Simulation summary

MS2 predicts that an isolated sheet of GaInSSe (remark: doubtful) has an electron affinity (EA) of 4.56 eV.
MACE-MPA-0 (machine-learned potential) predicts that CoFeSi4 (space group P4/mmm) has an average volume per atom of 13.0 Å^3/atom.
SevenNet-0 (machine-learned potential) gives wurtzite InN (remark: without LO-TO splitting) a highest-frequency Γ mode without LO–TO splitting of 532 1/cm. Measurements on InN (F-43m) find a highest zone-centre phonon of 457 cm⁻¹ (film, Raman scattering).
LDA gives CrBaSb2 (space group I4/mmm) a density of states N(E) averaged over approximately EF ± 0.2 eV of 0.744 states/eV per atom and a largest on-site spin moment of 3.272 μ_B.
PBEsol gives MgScCH (space group P4/mmm) a bulk elastic modulus of 121 GPa.
LAK gives monoclinic CsHSO4 (remark: doubtful: it includes the strain energy of another functional's geometry) a ΔHf of -1.74 eV per atom. As measured, CsHSO4 (P21/c) has a formation enthalpy of -1158.1 kJ/mol (298 K).
rVV10 predicts that Ge2SnMgO4 (space group P4mm) (at 1.5 gigapascals) has a unit cell dimension a of 3.804 Å, a cell length c of 8.490 Å, a volumetric mass density of 4.762 g/cc, a nearest-neighbor distance averaged over all atoms of 2.082 Å, a minimum first-shell coordination distance d_min of Ge of 2.117 Å and a longest Ge–neighbour distance in the first coordination sphere of 2.132 Å.
MACE-MPA-0 (machine-learned potential) predicts that MoGeSi (space group I4mm) has an average volume per atom of 14.5 Å^3/atom.